inverse perovskite Ba3PbO
functional: DFT-r2SCAN
K_0: 39 GPa

V2O3(OH)2 in C2/m
functional: r²SCAN+rVV10
K_0: 81 GPa

NiGa2O4 (nickel gallium oxide) in Imma
functional: r²SCAN+U
K_0: 212 GPa

CrTiTaO6 (chromium titanium tantalum oxide) in P-421m
functional: r²SCAN+U
K_0: 235 GPa

Cu2ZnSnTe3S in Cm
functional: r²SCAN+rVV10
K_0: 60 GPa

chalcopyrite CuInS2 in I-42d
functional: r²SCAN+rVV10
K_0: 77 GPa
expt.: bulk modulus 75 GPa

Y6N5F in C2/m
functional: DFT-r2SCAN
K_0: 150 GPa

AuScS2 (gold scandium sulfide) in P63/mmc
functional: r²SCAN+rVV10
K_0: 74 GPa

Rb2PdP2 (rubidium palladium phosphide) in Cmcm
functional: DFT-r2SCAN
K_0: 23 GPa

VO2(R)
functional: DFT-r2SCAN
K_0: 242 GPa
expt.: VO2 (monoclinic M1, P21/c): bulk modulus 194 GPa (single crystal, 300 K, single-crystal XRD equation of state)

ZrRh6Ge4 (zirconium rhodium germanide) in P-6m2
functional: DFT-r2SCAN
K_0: 210 GPa

Ag-Au compound Ag7Au2 in P-31m
functional: DFT-r2SCAN
K_0: 114 GPa

Rb2SeS2 in Cmc21
functional: r²SCAN+rVV10
K_0: 20 GPa

ZnAlSbTe in Pmm2
functional: DFT-r2SCAN
K_0: 51 GPa

FeF3 in Fd-3m
functional: r²SCAN+U
K_0: 59 GPa
expt.: FeF3 (R-3c): bulk modulus 12 GPa (powder, high-pressure energy-dispersive X-ray diffraction)

Fe-Sn compound Fe5Sn in P-3m1
functional: DFT-r2SCAN
K_0: 148 GPa

K3Tl4Te4 (potassium thallium telluride) in Immm
functional: DFT-r2SCAN
K_0: 20 GPa

Y-Ni-Zn compound Y4Ni3Zn in Pmm2
functional: DFT-r2SCAN
K_0: 75 GPa

Ag2HgGeTe3S in Cm
functional: r²SCAN+rVV10
K_0: 39 GPa

Ca3Ga3Sn2O12 (calcium gallium tin oxide) in Ia-3d
functional: DFT-r2SCAN
K_0: 129 GPa

MgGa2SnAs4 in I-42m
functional: r²SCAN+rVV10
K_0: 64 GPa

Cu2MgIn2S5 (copper magnesium indium sulfide) in Cm
functional: r²SCAN+rVV10
K_0: 73 GPa

Gd2S3-type Sc2O3
functional: DFT-r2SCAN
K_0: 182 GPa
expt.: Sc2O3 (Ia-3): bulk modulus 154 GPa

CaPt3Ge (calcium platinum germanide) in P4mm
functional: DFT-r2SCAN
K_0: 138 GPa